formula, space group, system, method, remark, result, observed
Bi3SbTe6, R3m, (0001)-plane biaxial strain: -2%, PBE+D3(BJ), -, lattice constant a 4.271 Å; lattice constant c 61.62 Å; density 7.748 g/cm³; mean distance to the nearest neighbour 3.066 Å; shortest distance from Te to its first shell of neighbours 2.999 Å; longest distance from Te to its first shell of neighbours 3.224 Å, -
Cd3SbAs, Cmme, at 4.5 GPa, DFT-PBEsol, -, lattice constant a 7.497 Å; lattice constant b 10.16 Å; lattice constant c 6.449 Å; density 7.220 g/cm³; mean distance to the nearest neighbour 2.686 Å; shortest distance from Cd to its first shell of neighbours 2.624 Å, -
HfTi2VO8, Cmmm, -, DFT (LDA), -, lattice constant a 6.483 Å; lattice constant b 6.504 Å; lattice constant c 5.932 Å; density 6.017 g/cm³; mean distance to the nearest neighbour 1.927 Å; shortest distance from V to its first shell of neighbours 1.884 Å, -
WTiO4, I-4m2, -, DFT-PBEsol, -, lattice constant a 3.903 Å; lattice constant c 8.536 Å; density 7.551 g/cm³; mean distance to the nearest neighbour 1.953 Å; shortest distance from Ti to its first shell of neighbours 1.954 Å; longest distance from Ti to its first shell of neighbours 2.091 Å, -
Ta3VS10, P4mm, at 1 GPa, DFT-PBE, -, lattice constant a 6.400 Å; lattice constant c 11.16 Å; density 3.321 g/cm³; mean distance to the nearest neighbour 2.279 Å; shortest distance from Ta to its first shell of neighbours 2.223 Å; longest distance from Ta to its first shell of neighbours 2.353 Å, -
Ba2CaWO6, I4/m, -, DFT (LDA), -, lattice constant a 5.829 Å; lattice constant c 8.359 Å; density 6.951 g/cm³; mean distance to the nearest neighbour 2.115 Å, "a = 5.93, c = 8.397 Å (diffraction)"
La3Co4Pt2Ge6, P4mm, -, DFT-PBE, -, lattice constant a 4.249 Å; lattice constant c 30.06 Å, -
Ni4GeSi3, Pm, uniaxially strained by +1.5% along [100], DFT-PBE, -, lattice constant a 5.329 Å; lattice constant b 3.345 Å; lattice constant c 5.687 Å; density 6.415 g/cm³; mean distance to the nearest neighbour 2.310 Å; shortest distance from Ge to its first shell of neighbours 2.362 Å, -
Sn2SiGeO8, P1, -1.6% biaxial strain in the (010) plane, DFT-PBEsol, -, lattice constant a 5.143 Å; lattice constant b 5.254 Å; lattice constant c 9.000 Å; density 3.632 g/cm³; mean distance to the nearest neighbour 1.782 Å; shortest distance from Ge to its first shell of neighbours 1.746 Å, -
Zr2Fe2NiSi4, Cmce, -, DFT-PBE, -, lattice constant a 5.249 Å; lattice constant b 13.88 Å; lattice constant c 6.796 Å, -
GeSiCSn, R3m, (0001)-plane biaxial strain: -3%, DFT-PBE, -, lattice constant a 3.657 Å; lattice constant c 18.78 Å; density 5.300 g/cm³; mean distance to the nearest neighbour 2.089 Å; shortest distance from Si to its first shell of neighbours 1.898 Å; longest distance from Si to its first shell of neighbours 1.898 Å, -
CoPt4Ni3Si8, Pm, uniaxially strained by +2.4% along [001], DFT-PBE, -, lattice constant a 5.371 Å; lattice constant b 3.434 Å; lattice constant c 12.01 Å; density 9.298 g/cm³; mean distance to the nearest neighbour 2.355 Å; shortest distance from Ni to its first shell of neighbours 2.261 Å, -
Li2VBiO6, R3, -, DFT-PBEsol, -, lattice constant a 5.209 Å; lattice constant c 14.06 Å; density 5.575 g/cm³; mean distance to the nearest neighbour 1.923 Å; shortest distance from Bi to its first shell of neighbours 2.056 Å; longest distance from Bi to its first shell of neighbours 2.222 Å, -
Zr4Ti3N7, C2/m, (001)-plane biaxial strain: +1%, DFT-PBEsol, -, lattice constant a 13.80 Å; lattice constant b 3.148 Å; lattice constant c 7.609 Å; density 6.588 g/cm³; mean distance to the nearest neighbour 2.179 Å; shortest distance from Ti to its first shell of neighbours 2.123 Å, -
PbNi2O3, Cmmm, -, DFT-r2SCAN, -, lattice constant a 3.720 Å; lattice constant b 11.66 Å; lattice constant c 3.729 Å; density 7.652 g/cm³; mean distance to the nearest neighbour 2.000 Å; shortest distance from Ni to its first shell of neighbours 1.868 Å, -
Sr5Al9, R-3m, -, DFT-PBE, -, lattice constant a 5.866 Å; lattice constant c 35.72 Å; density 3.187 g/cm³; mean distance to the nearest neighbour 2.979 Å; shortest distance from Al to its first shell of neighbours 2.715 Å; longest distance from Al to its first shell of neighbours 3.447 Å, "a = 5.881, c = 35.71 Å (diffraction)"
Sn2Si3Ge5, R3m, -, DFT-PBEsol, -, lattice constant a 4.084 Å; lattice constant c 50.11 Å; density 4.713 g/cm³; mean distance to the nearest neighbour 2.447 Å; shortest distance from Ge to its first shell of neighbours 2.393 Å; longest distance from Ge to its first shell of neighbours 2.640 Å, -
MnCoS, F-43m, -, DFT-PBEsol, -, lattice constant a 5.348 Å; density 6.337 g/cm³; mean distance to the nearest neighbour 2.316 Å, -
Ta3VO10, Amm2, -0.8% biaxial strain in the (001) plane, DFT-r2SCAN, -, lattice constant a 6.942 Å; lattice constant b 6.970 Å; lattice constant c 9.299 Å; density 5.564 g/cm³; mean distance to the nearest neighbour 1.812 Å; shortest distance from Ta to its first shell of neighbours 1.844 Å, -
In2GaAlSe6, P-6m2, at 0.5 GPa, DFT-PBEsol, -, lattice constant a 4.160 Å; lattice constant c 16.09 Å; density 5.511 g/cm³; mean distance to the nearest neighbour 2.559 Å; shortest distance from In to its first shell of neighbours 2.785 Å; longest distance from In to its first shell of neighbours 2.795 Å, -
Pd2Ge, P6_3/mmc, at 10 GPa, DFT-PBEsol, -, lattice constant a 4.217 Å; lattice constant c 5.427 Å; density 11.34 g/cm³; mean distance to the nearest neighbour 2.528 Å; shortest distance from Ge to its first shell of neighbours 2.435 Å; longest distance from Ge to its first shell of neighbours 2.787 Å, "Pd2Ge (Fe2P type, P-62m) at ambient pressure: density 10.69 g/cm³ (X-ray density)"
ScCu3Se3, R-3, at 5 GPa, DFT-r2SCAN, -, lattice constant a 6.677 Å; lattice constant c 18.95 Å; density 6.436 g/cm³; mean distance to the nearest neighbour 2.426 Å; shortest distance from Se to its first shell of neighbours 2.383 Å; longest distance from Se to its first shell of neighbours 2.699 Å, "ScCu3Se3 (trigonal, Cu2Gd2/3Se2 type) at ambient pressure: density 6.34 g/cm³ (X-ray)"
RbV3P5O19, P1, -, PBE+U, -, lattice constant a 6.364 Å; lattice constant b 8.496 Å; lattice constant c 8.508 Å, -
Sr2GeMnO6, P-3m1, at 4.5 GPa, DFT-PBEsol, not the ground state, lattice constant a 5.350 Å; lattice constant c 4.774 Å; density 5.597 g/cm³; mean distance to the nearest neighbour 2.046 Å; shortest distance from Mn to its first shell of neighbours 1.888 Å; longest distance from Mn to its first shell of neighbours 1.888 Å, -